Computed values

With GFN1-xTB (tight binding), we obtain for orthorhombic W3MoSe8 in No. 44 (remark: doubtful) an electron effective mass m* of 0.72 m_e.
Calculations on rhombohedral RhAl3 in No. 166 with PET-OMat-S (machine-learned potential) yield a c44 of 51.77 GPa, a Poisson's ratio (Voigt–Reuss–Hill average) of 0.277, a longitudinal acoustic velocity (polycrystalline average) of 5.994 km/s, a vt (polycrystal) of 3.331 km/s and a Debye temperature from elastic constants of 443.5 K.
Calculations on TaNb3C2N2 in Cm (-1% uniaxial strain along [010]) with PET-OMat-S (machine-learned potential) yield a volume of 13.0 Å^3/atom.
With DFT-PBEsol, we obtain for monoclinic CuCrO2 in No. 12 (uniaxial [001] strain of +0.8%) a maximum local spin moment of 2.655 Bohr magnetons, an E_strain of 0.346 meV per atom and a uniaxial normal stress (compression negative) of 1.733 GPa. When unstrained CuCrO2 (R-3m) is measured, the ordered moment is 2.8 μB (single crystal, for Cr, 5 K, neutron diffraction).
Calculations on cubic LiCa2Ga in No. 225 with DFT-r2SCAN yield a mean density of states in a window of roughly ±0.2 eV centred on EF of 0.492 states/eV per atom, a mean carrier speed at the Fermi energy of 3.561 10⁵ m/s, a GH of 23.64 GPa, a polycrystalline Young's modulus (Hill) of 56.38 GPa, a c11 of 51.74 GPa and a c12 of 19.96 GPa.
Calculations on orthorhombic In2Ga2PAs2Sb in No. 25 (uniaxial [001] strain of -0.8%) with revPBE+D3(BJ) yield a computed band-gap energy of 0.00 eV.
Calculations on monoclinic Sc4HfGeSi2O14 in No. 8 (at the lattice parameters of In4HfGeSi2O14) with DFT-PBEsol yield an electron effective mass m* of 2.17 m_e.
Calculations on monoclinic Fe2Pt3Ni in No. 10 with revTPSS yield a computed band-gap energy of 0.00 eV.
With DFT-PBEsol, we obtain for SrAl2HfO6 in P4/mmm (at 6 GPa) a computed band-gap energy of 2.11 eV.
With PET-OMat-S (machine-learned potential), we obtain for rhombohedral BiTlSe2 in No. 166 an E_form of -0.45 eV atom⁻¹.
With DFT (LDA), we obtain for monoclinic In2Al2N3As in No. 8 (+2.4% [010] uniaxial strain, lateral dimensions fixed) an E_strain of 5.813 meV per atom and a uniaxial normal stress (compression negative) of 5.053 GPa.
Calculations on 2H-TaS2 in P63/mmc with PBE+D3(BJ) yield a mean density of states in a window of roughly ±0.2 eV centred on EF of 0.746 states/eV per atom.